Computed values

orthorhombic Sr3Zn2Sn2 (Immm, orthorhombic) / r2SCAN meta-GGA / K0: 38 GPa
monoclinic Pd4Sb (C2/m, monoclinic) / r2SCAN meta-GGA / formation energy with respect to competing phases: 37 meV/atom / density of states at the Fermi level: 0.38 per eV per atom
cubic NbPtAl (F-43m, cubic), temperature: 300, bands: hse06, doping: 20 / Boltzmann transport at a constant relaxation time (r2SCAN's bands fitted to HSE06's, with spin-orbit coupling) / Seebeck coefficient at room temperature and an electron concentration of 10²⁰ cm⁻³ in the constant relaxation time approximation: -67 uV/K / n-type conductivity mass at room temperature and a doping level of 10²⁰ cm⁻³: 0.22 m_e / n-type Fermi surface complexity factor Nv*K* at 10²⁰ cm⁻³ and 300 K: 3.3 / n-type PF_max (300 K, τ = 10 fs): 7.0 μW/(cm K²) / peak thermoelectric power factor (PF) for electrons along the most favorable axis at room temperature with a constant relaxation time of 10 fs: 7.0 μW/(cm K²) / thermoelectric power factor (PF) anisotropy ratio, best/worst axis, with electron doping optimized for the best axis (T = 300 K): 1.0
trigonal K2Ba4C12H7 (P-3m1, trigonal) / r2SCAN+rVV10 / calculated band gap Eg: 0.00 eV
monoclinic Ba6Al12O23(O2) (C2, monoclinic) / r2SCAN meta-GGA / magnetization M: 0.00 μB per atom
tetragonal Ti2RuCu2 (I4/mmm, tetragonal) / r2SCAN meta-GGA / K0: 186 GPa
Lu2O2Te (Amm2) / DD-r2SCANH with spin-orbit coupling / DD-r²SCANH direct–fundamental gap difference Eg,dir − Eg: 0.87 eV
Mg8Si7PoF48 (R-3) / r2SCAN meta-GGA / D_calc: 3.39 g/cm³ / formation energy with respect to competing phases: 21 meV/atom / E_coh: 4.90 eV/atom
trigonal Ni6ZnGa5 (P-3m1, trigonal) / r2SCAN meta-GGA / magnetization M: 0.00 μB per atom
Na2O2 (Cmce) / DFT (PBEsol) / D_calc: 2.51 g/cm³ / formation energy with respect to competing phases: 10 meV/atom [experiment: Na2O2 (hexagonal, P-62m): density = 2.6 g/cm³]
trigonal Bi2MgO6 (P321, trigonal) / r2SCAN meta-GGA / modulus of rigidity: 55 GPa / Young's modulus of elasticity: 144 GPa
orthorhombic CsNbTeO6 (Imma, orthorhombic) / r2SCAN meta-GGA / magnetization M: 0.00 μB per atom
triclinic Ba4Ni3Cr(P2O7)4 (P1, triclinic) / r2SCAN+U / K0: 63 GPa
orthorhombic LaRh2As (Cmcm, orthorhombic), (131) slab / r2SCAN meta-GGA (remark: on (131), C next to Rh, H to La and Rh) / r2SCAN CH4(g) dissociative chemisorption barrier: 0.76 eV / r2SCAN CH4* dissociation barrier: 1.00 eV / energy of the CH4 dissociation transition state with the r2SCAN functional: 0.76 eV
LaMnSi (P4/nmm) / r2SCAN meta-GGA / enthalpy of formation: -0.61 eV/atom
BaZrO3 (I4/mcm) / HSE06 hybrid DFT / calculated band gap Eg: 4.70 eV [experiment: BaZrO3 (cubic perovskite, Pm-3m): band gap = 5.3 eV]
hexagonal Rh3SbTe2 (P63/mmc, hexagonal) / r2SCAN+rVV10 / average volume per atom: 19.5 Å3/atom
Zn2SiO4-III / r2SCAN meta-GGA / enthalpy of formation: -2.25 eV/atom [experiment: Zn2SiO4 (R-3): formation enthalpy = -1636.7 kJ/mol, or -2.4233 eV/atom (298 K)]
Sc4TaGe3 (I4/mcm) / DFT (PBEsol) / average volume per atom: 18.4 Å3/atom
trigonal CsTh2P3 (P-3m1, trigonal) / HSE06 hybrid DFT / calculated smallest direct gap: 1.44 eV / bandgap calculated with spin–orbit coupling (SOC): 1.31 eV / D_calc: 6.22 g/cm³ / formation energy with respect to competing phases: 23 meV/atom
rhombohedral Bi2Se3 (R-3m, rhombohedral) / HSE06+D3 / calculated smallest direct gap: 0.58 eV / bandgap calculated with spin–orbit coupling (SOC): 0.24 eV / D_calc: 7.98 g/cm³ / formation energy with respect to competing phases: -63 meV/atom [experiment: band gap = 0.27 eV (tetradymite, 298 K), density = 7.51 g/cm³ (tetradymite)]
trigonal Ga2SbSe (P-3m1, trigonal) / optB88-vdW / magnetization M: 0.00 μB per atom
Ba3PO2N2H (Pnma) / r2SCAN meta-GGA / D_calc: 5.37 g/cm³ / formation energy with respect to competing phases: -29 meV/atom / E_coh: 4.84 eV/atom
monoclinic BeGaAlGeN4 (Pc, monoclinic), (100) slab / r2SCAN meta-GGA / surface energy: 2.15 J/m^2
orthorhombic Bi4Sc4TiSn3O24 (Cmm2, orthorhombic) / r2SCAN+rVV10 / D_calc: 6.71 g/cm³ / formation energy with respect to competing phases: 35 meV/atom / E_coh: 5.27 eV/atom
hexagonal Cs3Nb9Sb7 (P-6m2, hexagonal), treated as non-magnetic / r2SCAN+rVV10 / enthalpy of formation: -0.36 eV/atom
monoclinic Y8As9S7 (Pm, monoclinic) / r2SCAN meta-GGA / average volume per atom: 21.1 Å3/atom
monoclinic MgCdIn2I6 (P21/m, monoclinic), (10-3) slab / r2SCAN+rVV10 / surface energy: 0.21 J/m^2
U5Ge3 (I4/mcm) / DFT (PBEsol) / magnetization M: 0.00 μB per atom
orthorhombic HgGaS2Cl (Pnnm, orthorhombic) / r2SCAN+rVV10 / enthalpy of formation: -0.74 eV/atom
Ca7CuZn8O16 (Pmn21) / DFT (PBEsol) / K0: 108 GPa
CuAu-ordered CuInS2 / r2SCAN meta-GGA / average volume per atom: 21.2 Å3/atom [experiment: CuInS2 (I-42d): volume = 21.04 Å³/atom (diffraction)]